When SrCaZr2O6 (I-42m) is calculated with DFT (PBEsol), the average volume per atom is 13 Å^3/atom.
We ran DFT (PBE) on ZrW2TiSi4 (Pm) (+1.5% biaxial strain in the (001) plane, other dimensions held) and found that its theoretical energy gap is 0.0 eV.
We ran DFT (r2SCAN) on Ce₂LuO₆Y (#6) and found that its magnetic moment is 0.2 μ_B/atom.
When GeSi₂ (#44) (pressure: 0.5 GPa) is calculated with DFT (PBE), the theoretical direct band gap is 1.037 eV.
When PtCuOSe (R3m) is calculated with DFT (PBEsol), the ρ_calc is 10.45 g/cm³, the mean nearest-neighbour (NN) spacing is 2.074 Å, the unit-cell parameter a is 3.050 Å, the c is 20.93 Å and the average Cu-site bond length (6 nearest neighbors) is 2.230 Å.
When rock-salt TiC (Fm-3m) (at 9 GPa) is calculated with PET-OMat-S (machine-learned potential), the average volume per atom is 10 Å^3/atom. As measured, TiC (Fm-3m) at ambient pressure has a volume of 10.13 Å³/atom (diffraction).
We ran HSEsol on cubic BaTiO3 (Pm-3m) (at 4 GPa) and found that its theoretical direct band gap is 3.143 eV. When BaTiO3 (Pm-3m) at ambient pressure is measured, the band gap is 3.41 eV (thermal gap from high-temperature equilibrium conductivity (above 600 C), conductivity minimum vs PO2).
When H₄Mg₃O₅ (#164) is calculated with PBEsol+D3, the elastic tensor component C33 is 158.1 GPa, the elastic tensor component C44 is 28.91 GPa and the Poisson's ratio (Voigt–Reuss–Hill average) is 0.248.